Formula; Symmetry; System; Theory; Remark; Result; experiment
Cu2PdSn; Pmn21; -; DFT-PBEsol; -; "volumetric mass density 10.08 g cm⁻³; avg. NN distance rNN 2.677 Å; a-axis lattice constant 4.390 Å; length of lattice vector b 4.828 Å; lattice parameter c 5.473 Å; mean interatomic distance between copper and its 12 nearest neighbouring atoms 2.735 Å"; -
Cu2ScGaO4; P-6m2; 2 + 2 superlattice; DFT-PBEsol; -; "volumetric mass density 5.413 g cm⁻³; avg. NN distance rNN 1.883 Å; a-axis lattice constant 3.085 Å; lattice parameter c 22.75 Å; mean interatomic distance between scandium and its 6 nearest neighbouring atoms 2.074 Å; mean interatomic distance between gallium and its 6 nearest neighbouring atoms 2.029 Å"; -
hexagonal TiAu; P-6m2, hexagonal; 1 + 1 superlattice; DFT-PBE; -; "volumetric mass density 11.63 g cm⁻³; avg. NN distance rNN 2.852 Å; a-axis lattice constant 2.978 Å; lattice parameter c 4.551 Å; mean interatomic distance between gold and its 12 nearest neighbouring atoms 2.915 Å; mean interatomic distance between titanium and its 12 nearest neighbouring atoms 2.915 Å"; -
Mn2Cu2Cd2AlIn; P4mm; 1 + 1 superlattice; DFT-PBEsol; -; "volumetric mass density 8.215 g cm⁻³; avg. NN distance rNN 2.691 Å; a-axis lattice constant 2.912 Å; lattice parameter c 14.39 Å; mean interatomic distance between aluminum and its 12 nearest neighbouring atoms 2.674 Å; mean interatomic distance between indium and its 12 nearest neighbouring atoms 2.830 Å"; -
monoclinic Ag2CuAuPd2Sn2; Pm, monoclinic; 2 + 2 superlattice; DFT-PBEsol; -; "volumetric mass density 11.59 g cm⁻³; avg. NN distance rNN 2.787 Å; a-axis lattice constant 4.919 Å; length of lattice vector b 4.627 Å; lattice parameter c 11.67 Å; angle β between the conventional lattice vectors a and c 90.15 deg"; -
monoclinic Mg2Zn2S2SeTe; Pm, monoclinic; 1 + 1 superlattice; DFT-PBE; -; "volumetric mass density 3.761 g cm⁻³; avg. NN distance rNN 2.469 Å; a-axis lattice constant 6.785 Å; length of lattice vector b 4.095 Å; lattice parameter c 7.152 Å; angle β between the conventional lattice vectors a and c 90.29 deg"; -
tetragonal CaSnF2I2; P4mm, tetragonal; -; rev-vdW-DF2; -; "volumetric mass density 5.028 g cm⁻³; avg. NN distance rNN 2.704 Å; a-axis lattice constant 4.066 Å; lattice parameter c 9.002 Å; mean interatomic distance between calcium and its 4 nearest neighbouring atoms 2.363 Å"; -
orthorhombic SnSSe; I2_12_12_1, orthorhombic; -; DFT-PBE; -; "volumetric mass density 3.883 g cm⁻³; avg. NN distance rNN 2.484 Å; a-axis lattice constant 6.093 Å; length of lattice vector b 6.345 Å; lattice parameter c 10.16 Å; mean interatomic distance between tin and its 4 nearest neighbouring atoms 2.505 Å"; -
CuPt-ordered Ga2AsSb; -; -; DFT (LDA); -; "volumetric mass density 5.595 g cm⁻³; avg. NN distance rNN 2.481 Å; a-axis lattice constant 4.131 Å; lattice parameter c 20.26 Å; mean interatomic distance between gallium and its 4 nearest neighbouring atoms 2.532 Å"; -
tausonite (SrTiO3); -; -; DFT-PBE; -; "volumetric mass density 4.988 g cm⁻³; avg. NN distance rNN 2.132 Å; a-axis lattice constant 3.938 Å; mean interatomic distance between strontium and its 12 nearest neighbouring atoms 2.785 Å"; density = 5.13 g/cm³ (isometric, single crystal), a = 3.92 Å (perovskite, cubic or pseudocubic cell)
tetragonal Sn2Pb2Se2TeS; P4/mmm, tetragonal; 3 + 3 superlattice; DFT-r2SCAN; -; "volumetric mass density 6.888 g cm⁻³; avg. NN distance rNN 3.004 Å; a-axis lattice constant 4.364 Å; lattice parameter c 36.82 Å; mean interatomic distance between tellurium and its 6 nearest neighbouring atoms 3.122 Å; mean interatomic distance between sulfur and its 6 nearest neighbouring atoms 3.039 Å"; -
Ruddlesden–Popper Li2SrNb2O7; I4/mmm, tetragonal; -; DFT-PBE; -; "volumetric mass density 4.574 g cm⁻³; avg. NN distance rNN 2.045 Å; a-axis lattice constant 3.980 Å; lattice parameter c 18.31 Å; mean interatomic distance between niobium and its 6 nearest neighbouring atoms 1.998 Å"; a = 3.958, c = 18.011 Å (diffraction)
orthorhombic FeCoPtNi; Pmmm, orthorhombic; -; DFT-PBE; -; "volumetric mass density 12.28 g cm⁻³; avg. NN distance rNN 2.581 Å; a-axis lattice constant 3.640 Å; length of lattice vector b 3.659 Å; lattice parameter c 3.741 Å; mean interatomic distance between iron and its 12 nearest neighbouring atoms 2.602 Å"; -
orthorhombic AlInGaP2As; Pmm2, orthorhombic; 2 + 2 superlattice; DFT-PBE; -; "volumetric mass density 4.101 g cm⁻³; avg. NN distance rNN 2.435 Å; a-axis lattice constant 4.056 Å; length of lattice vector b 12.14 Å; lattice parameter c 11.46 Å; mean interatomic distance between indium and its 4 nearest neighbouring atoms 2.575 Å"; -
TaNbN2; Imm2; 3 + 3 superlattice; DFT-PBE; -; "volumetric mass density 11.45 g cm⁻³; avg. NN distance rNN 2.226 Å; a-axis lattice constant 2.913 Å; length of lattice vector b 2.914 Å; lattice parameter c 30.94 Å; mean interatomic distance between niobium and its 6 nearest neighbouring atoms 2.243 Å"; -
wurtzite AlN; P63mc; -; DFT-PBE; -; "volumetric mass density 3.190 g cm⁻³; avg. NN distance rNN 1.904 Å; a-axis lattice constant 3.132 Å; lattice parameter c 5.024 Å; mean interatomic distance between aluminum and its 4 nearest neighbouring atoms 1.907 Å"; density = 3.23 g/cm³ (typical polycrystalline ceramic), a = 3.111, c = 4.974 Å (hexagonal, ceramic, after sintering at 4.95 GPa and 1700 C, X-ray diffraction)
trigonal WMoSe2TeS; P3m1, trigonal; 1 + 1 superlattice; rev-vdW-DF2; -; "volumetric mass density 7.886 g cm⁻³; avg. NN distance rNN 2.539 Å; a-axis lattice constant 3.325 Å; lattice parameter c 13.14 Å; mean interatomic distance between tellurium and its 3 nearest neighbouring atoms 2.715 Å; mean interatomic distance between sulfur and its 3 nearest neighbouring atoms 2.440 Å"; -
monoclinic Mg2SnGeO6; Cm, monoclinic; 1 + 1 superlattice; DFT-PBEsol; -; "volumetric mass density 4.717 g cm⁻³; avg. NN distance rNN 1.872 Å; a-axis lattice constant 12.80 Å; length of lattice vector b 3.148 Å; lattice parameter c 5.994 Å; angle β between the conventional lattice vectors a and c 101.8 deg"; -
GaAlP2; R3m; -; DFT-PBEsol; -; "volumetric mass density 3.246 g cm⁻³; avg. NN distance rNN 2.361 Å; a-axis lattice constant 3.857 Å; lattice parameter c 18.90 Å; mean interatomic distance between gallium and its 4 nearest neighbouring atoms 2.361 Å"; -
Cu6PdRhN2; P4/mmm; 1 + 1 superlattice; DFT-PBE; -; "volumetric mass density 8.818 g cm⁻³; avg. NN distance rNN 2.098 Å; a-axis lattice constant 3.874 Å; lattice parameter c 7.761 Å; mean interatomic distance between palladium and its 12 nearest neighbouring atoms 2.746 Å; mean interatomic distance between rhodium and its 12 nearest neighbouring atoms 2.736 Å"; -
MnFeNi2Ge2; P-3m1; 1 + 1 superlattice; DFT-PBE; -; "volumetric mass density 8.306 g cm⁻³; avg. NN distance rNN 2.436 Å; a-axis lattice constant 4.076 Å; lattice parameter c 5.189 Å; mean interatomic distance between iron and its 14 nearest neighbouring atoms 2.669 Å; mean interatomic distance between manganese and its 14 nearest neighbouring atoms 2.680 Å"; -
orthorhombic CdHgSSe; P222, orthorhombic; 2 + 2 superlattice; DFT-PBE; -; "volumetric mass density 6.198 g cm⁻³; avg. NN distance rNN 2.618 Å; a-axis lattice constant 6.092 Å; length of lattice vector b 6.117 Å; lattice parameter c 12.20 Å; mean interatomic distance between cadmium and its 4 nearest neighbouring atoms 2.632 Å"; -
LaZn2; P6/mmm; -; DFT-r2SCAN; -; "volumetric mass density 6.527 g cm⁻³; avg. NN distance rNN 2.849 Å; a-axis lattice constant 4.589 Å; lattice parameter c 3.762 Å; mean interatomic distance between lanthanum and its 14 nearest neighbouring atoms 3.323 Å"; -
orthorhombic Ti4Si2PbGe; Pmmm, orthorhombic; 1 + 1 superlattice; DFT-PBE; doubtful: the cell's symmetry or starting geometry may have kept it from a lower structure; "volumetric mass density 6.484 g cm⁻³; avg. NN distance rNN 2.712 Å; a-axis lattice constant 3.758 Å; length of lattice vector b 3.908 Å; lattice parameter c 9.196 Å; mean interatomic distance between germanium and its 12 nearest neighbouring atoms 2.830 Å"; -